DFT results

## trigonal YScInN3 (P3m1), ε_biax = -1.5% in the (10-10) plane
DD-RSH-CAM results
computed band gap: 2.31 eV

## hexagonal ZrS (P-62m)
DFT (PBEsol) results
average volume per atom: 19.2 Å³/atom
experimental value: ZrS (P4/nmm): volume 19.88 Å³/atom (diffraction)

## rhombohedral TiNbMo3 (R3m)
DFT (PBEsol) results
remark: without LO-TO splitting
highest phonon wavenumber at q = 0 (without LO–TO splitting): 271 1/cm

## monoclinic CaY3Pt4Zn2 (C2), constrained to the CaY3Pt4Cd2 lattice
DFT (r2SCAN) results
DOS near E_F (about ±0.2 eV): 0.505 states/eV per atom

## MgScNO (P4/mmm)
DFT (PBEsol) results
average volume per atom: 10.5 Å³/atom

## Hf2PdCu2 (I4/mmm)
DFT (PBEsol) results
average volume per atom: 15.9 Å³/atom

## Zn5S3SeTe (R3m), +1.5% biaxial strain in the (10-10) plane
HSE12s results
computed lowest direct bandgap: 1.010 eV
strain energy: 3.749 meV per atom
mean in-plane normal stress in the tension-positive convention: 1.770 GPa

## LiCaP (P4/nmm)
DFT (PBEsol) results
remark: doubtful
mean clamped-ion dielectric constant: 8.993
orientation-averaged phonon thermal conductivity at 300 K: 7.275 W/m·K
lattice thermal conductivity perpendicular to the c axis at 300 K: 7.854 W/m·K
lattice thermal conductivity κ_L along c at 300 K: 6.117 W/m·K
average lattice thermal conductivity of the isotopically pure crystal at 300 K: 7.531 W/m·K
mean long-wavelength refractive index: 2.999

## ZrMoS4 (Pm), +3% biaxial strain in the (001) plane, other dimensions held
DFT (r2SCAN) results
DOS near E_F (about ±0.2 eV): 0.634 states/eV per atom

## tetragonal SrZn2InSi (I4mm)
LAK results
DOS near E_F (about ±0.2 eV): 0.210 states/eV per atom

## trigonal NaLiMgTe2 (P3m1)
DFT (PBEsol) results
formation enthalpy: -0.94 eV atom⁻¹

## Zn2GaAl (C2/m), at 16 GPa
LAK results
DOS near E_F (about ±0.2 eV): 0.261 states/eV per atom
average v_F: 14.53 10⁵ m/s

## Eu4SeTe3 (R-3m)
HISS results
max. atomic spin moment m_s: 6.966 Bohr magnetons

## tetragonal MgCu2Ga (P4/mmm), sheared by +2.4% between the [100] and [001] axes
SevenNet-l3i5 (machine-learned potential) results
remark: doubtful: it relaxed to a cell whose proportions differ from the given one's by over 8%
lowest ω_opt(Γ) (< 0 if imaginary): 107.3 1/cm

## stannite Cu2ZnSiTe4 (I-42m), ε_biax = +1.2% in the (100) plane
DFT (PBEsol) results
remark: without LO-TO splitting
highest phonon wavenumber at q = 0 (without LO–TO splitting): 341 1/cm

## Cs2NaIrCl6 (P-3m1)
DFT (PBEsol) results
ε(0): 5.9

## brownmillerite-type Sr2In2O5, under uniaxial strain of +0.8% in the [100] direction
DFT (r2SCAN) results
lattice constant a: 15.99 Å
b-axis length: 6.048 Å
lattice constant c: 5.824 Å
theoretical density: 5.719 g/cm3
mean nearest-neighbour distance: 2.165 Å
min. O–1NN distance: 2.030 Å
experimental value: Sr2In2O5 (Ima2): a = 15.84, b = 6.049, c = 5.81 Å (diffraction, on the paper's own axes)

## tetragonal Ba2IrZnN (P4/mmm), under uniaxial strain of -2% in the [110] direction
MACE-MPA-0 (machine-learned potential) results
average volume per atom: 26.7 Å³/atom

## tetragonal PtCo2Pd (P4mm)
AM05+SOC results
DOS near E_F (about ±0.2 eV): 1.031 states/eV per atom
max. atomic spin moment m_s: 1.817 Bohr magnetons
magnitude of the largest atomic orbital magnetic moment: 0.077 Bohr magnetons

## orthorhombic Ta7Mo (Cmmm)
hybrid DFT (HSE06) results
remark: without LO-TO splitting
highest phonon wavenumber at q = 0 (without LO–TO splitting): 201 1/cm

## monoclinic AsTeS (C2/m)
DFT (PBEsol) results
remark: doubtful
lattice constant a: 15.34 Å

## trigonal ordered ZrS1.5Te0.5 (P3m1)
rVV10 results
bulk elastic modulus: 35 GPa

## R-Nb2O5 (C2/m), under uniaxial strain of -2% in the [010] direction
GW (G0W0 from r2SCAN) results
computed band gap: 3.91 eV
experimental value: unstrained Nb2O5 (phase not stated): band gap 3.48 eV

## Mg2HfZr7Zn2 (I4mm)
HSEsol results
average volume per atom: 21.4 Å³/atom

## orthorhombic Cd2ZnS2Te (Imm2)
DFT (PBEsol) results
average volume per atom: 25.6 Å³/atom

## orthorhombic SnPbSeTe (Pmm2)
hybrid DFT (HSE06) results
computed band gap: 0.64 eV

## trigonal NaInSnF6 (P312)
SevenNet-0 (machine-learned potential) results
lowest ω_opt(Γ) (< 0 if imaginary): 45.64 1/cm

## MgHfF6 (Fm-3m)
DFT (PBEsol) results
average volume per atom: 15.8 Å³/atom

## cubic Ti4Pt4SiGe3 (P-43m)
mBEEF results
formation enthalpy: -1.04 eV atom⁻¹

## rhombohedral Ta2CTe2 (R-3m)
HSE03 results
computed band gap: 0.00 eV

## tetragonal LaRhAsO (P4/nmm)
r2SCAN+rVV10 results
DOS near E_F (about ±0.2 eV): 0.524 states/eV per atom

## Ta2O5 (Cmmm)
DFT (LDA) results
computed lowest direct bandgap: 2.732 eV
experimental value: Ta2O5 (Amm2): band gap 4.0 eV (powder, diffuse reflectance)